Calculated properties

β-Si3N4, started as P63/m; DFT (LDA); heat of formation -1.40 eV atom⁻¹; vs measured: formation enthalpy -828 kJ/mol (powder, 298.15 K, fluorine combustion calorimetry)
Ti3ZrO8 in Pmm2; DFT (PBEsol); mean atomic volume 10.8 A^3/atom
Zn8S7Se in P3m1, -1.5% biaxial strain in the (0001) plane; DFT (PBE); perpendicular strain ε_⊥ along the (0001) normal 0.914 %
rock-salt MoC, at 3 GPa; PET-OMAD-S (machine-learned potential); bulk modulus K 344 GPa
InGa2As3 in P3m1; DFT (PBEsol); heat of formation -0.24 eV atom⁻¹
CuWSe4 in P2/m; rev-vdW-DF2; theoretical band gap 0.00 eV
rock-salt ZrN in Fm-3m; PET-OMAD-S (machine-learned potential); isotropic shear modulus μ (Hill approximation) 134.4 GPa; modulus of elasticity (Hill average) 339.7 GPa; elastic constant C11 529.5 GPa; elastic constant C12 94.55 GPa; elastic constant C44 96.40 GPa; ν_H 0.264; vs measured: shear modulus 153 GPa (rock salt, average shear modulus), Young's modulus 510 GPa (fcc), C11 471 GPa (rock salt), C12 88 GPa (295 K, neutron scattering), C44 138 GPa (rock salt), Poisson's ratio 0.25
Au4In7Sn in P-43m; DFT (PBE); lattice parameter along the a axis 6.668 Å; density 9.578 g cm⁻³; mean distance to the closest neighbouring atom 2.886 Å
Zr5Al2C3 in R-3m, -0.5% biaxial strain in the (0001) plane; DFT (LDA); density of states within about 0.2 eV of the Fermi energy 0.287 states/eV per atom
Li2MgPb in Fm-3m; rev-vdW-DF2; heat of formation -0.28 eV atom⁻¹
TiS2, sheet; PET-MAD-S 1.6 (machine-learned potential); average in-plane Young's modulus of the sheet 71.20 N/m
CdTeMoO6 in P-421m, -3% biaxial strain in the (001) plane; rev-vdW-DF2; perpendicular strain ε_⊥ along the (001) normal 2.300 %
NbWTi2O8 in Imm2; PET-MAD-S 1.6 (machine-learned potential); mean atomic volume 11.0 A^3/atom
cubic perovskite SrTiO3, +2% biaxial strain in the (001) plane, other dimensions held; DFT (LDA); lowest q = 0 optical phonon frequency ν_opt (minus sign if imaginary) -153.8 cm^-1; mean clamped-ion dielectric constant 6.436; vs measured: unstrained SrTiO3 (Pm-3m): electronic permittivity 6.2 (from n squared)
ordered Si0.0625Ge0.9375 in P3m1; DFT (r2SCAN); heat of formation 0.02 eV atom⁻¹
Ga3P2As in P3m1, +1.5% uniaxial strain along [0001]; DFT (LDA); mean atomic volume 20.6 A^3/atom
rutile TiO2 in P42/mnm, -2.4% uniaxial strain along [001]; PET-OMat-S (machine-learned potential); mean atomic volume 10.6 A^3/atom; vs measured: unstrained TiO2 (P42/mnm): volume 10.38 Å³/atom (diffraction)
LaMn5P3 in Cmcm; DFT (PBE); lattice parameter along the a axis 3.685 Å; b 11.97 Å; c lattice constant 11.51 Å
Ta2MoN3 in P-6; MS2 (remark: doubtful: it includes the strain energy of another functional's geometry); heat of formation -0.83 eV atom⁻¹
Pd6GeSi2 in P-6, -1.5% biaxial strain in the (0001) plane; DFT (PBE); mean atomic volume 14.7 A^3/atom
Zr4Co7Ge6 in Im-3m, +3.6% biaxial strain in the (111) plane; DFT (PBE); theoretical band gap 0.00 eV
CoNiSi2As2 in R3m; WC; theoretical band gap 0.00 eV
GaAl2BAs4 in Cm; DFT (PBEsol) (remark: doubtful: the gap is so narrow that the bands may be inverted); electron effective mass 0.22 m_e
Be in P63/mmc; r²SCAN+rVV10; density of states within about 0.2 eV of the Fermi energy 0.055 states/eV per atom